Computed values

CaMg₂P₂O₈ (space group P3̄) by BEEF-vdW -> computed lowest direct bandgap 5.150 eV
SrMg₂As₂ (space group P3̄m1), (112̄0) face, 4.4 Å film by HSE06 -> computed lowest direct bandgap 2.023 eV
GeSiS3 (space group P21/c), sheet, 1 layer by HSE06 -> computed lowest direct bandgap 3.339 eV
LaSeF (space group P6₃/mmc), (112̄0) face, 6.3 Å film by HSE06 -> computed lowest direct bandgap 2.821 eV [experiment: bulk LaSeF (P63/mmc): band gap 2.81 eV (powder, diffuse reflectance)]
ZnO (space group R3m) by HISS -> computed lowest direct bandgap 3.375 eV [experiment: ZnO (wurtzite, P63mc): band gap 3.37 eV (bulk)]
Ra₂Si (space group Fm3̄m), (111) face, 9.3 Å film by HSE06 (remark: doubtful: the gap is so narrow that the bands may be crossed or inverted) -> computed lowest direct bandgap 0.716 eV
ST12 Ge by rMS-RPBEl -> computed lowest direct bandgap 0.534 eV
Y2Sc3GaN6 (space group C2/m) by HISS -> computed lowest direct bandgap 2.199 eV
Cu₂SnS₃ (space group Cmc2₁), (100) face, 11.4 Å film by PBEsol+D3(BJ) -> computed lowest direct bandgap 0.260 eV
La₃NPSb (space group P2₁/m) by r2SCAN (remark: doubtful: the gap is so narrow that the bands may be crossed or inverted) -> computed lowest direct bandgap 0.083 eV
InAlAsSb (space group Pmn2₁) by SCAN+rVV10 -> computed lowest direct bandgap 0.593 eV
Cd₄HgS₃Se₂ (space group Imm2) by GW (G₀W₀@r²SCAN) -> computed lowest direct bandgap 1.370 eV
Cu₂CdSiSe₃Te (space group Cm), (010) face, 4.1 Å film by HSE06 -> computed lowest direct bandgap 2.525 eV
IrSiTe (space group P2₁/c), (100) face, 5.8 Å film by HSE06 -> computed lowest direct bandgap 0.731 eV
InGa₅Te₄S₂ (space group Cm) by HISS -> computed lowest direct bandgap 1.846 eV, orientationally averaged effective hole mass (harmonic average) 0.501 mₑ
BaMgO₂ (space group P4/nmm), (100) face, 9.8 Å film by HISS -> computed lowest direct bandgap 4.482 eV
MgHg₂ZnS₄ (space group R3m) by HISS -> computed lowest direct bandgap 1.983 eV
Sb6S2Se2Te5 (space group C2/m) by LDA -> computed lowest direct bandgap 0.349 eV
CsTiSeS₂ (space group P1̄), (100) face, 16.1 Å film by HSE06 -> computed lowest direct bandgap 1.894 eV
CdZn₂Se₃ (space group P31m), (101̄0) face, 6.1 Å film by r²SCAN+D3(BJ)-ATM -> computed lowest direct bandgap 2.394 eV
Bi2Sb3GaTe9 (space group Cm), sheet, 2 layers by HSE06+D3(BJ) -> computed lowest direct bandgap 0.643 eV
Pb₂CdSnSe₄ (space group R3m), (112̄0) face, 10.5 Å film by vdW-DF-cx -> computed lowest direct bandgap 0.656 eV
CdSnCl6 (space group R-3) by HSE06 -> computed lowest direct bandgap 3.346 eV
Y2HfO5 (space group Cmcm), (001) surface, 5.4 Å film by PBEsol -> computed lowest direct bandgap 2.824 eV
Ge2AlTaO6 (space group R3) by HSE06 -> computed lowest direct bandgap 3.592 eV
Mg₂Cd₃STe₄ (space group R3m), (112̄0) face, 6.7 Å film by HISS -> computed lowest direct bandgap 2.943 eV
K3F2Br (space group Immm) by r²SCAN+SOC -> computed lowest direct bandgap 5.141 eV
ScCuO₂, slab model of the (112̄0) surface, about 10 Å thick by r2SCAN -> computed lowest direct bandgap 2.600 eV
BiSb3Te6 (space group P21/m), (010) surface, 4.3 Å film by HISS -> computed lowest direct bandgap 1.772 eV [experiment: bulk BiSb3Te6 (alloy, R-3m): band gap 0.17 eV (FTIR absorption edge)]
ZnAs2 (space group P43212), (001) surface, 9.7 Å film by PBEsol -> computed lowest direct bandgap 1.433 eV [experiment: bulk ZnAs2 (P21/c): band gap 1.05 eV (a direct gap, at an unstated temperature, from exciton absorption spectra)]
Pb₃CdSeTe₃ (space group Amm2), (010) face, 13.2 Å film by HISS (remark: doubtful: the cell's symmetry or starting geometry may have kept it from a lower structure) -> computed lowest direct bandgap 0.970 eV
MgCuAs (space group P3m1), (112̄0) face, 6.2 Å film by LDA (remark: doubtful: the gap is so narrow that the bands may be crossed or inverted) -> computed lowest direct bandgap 0.188 eV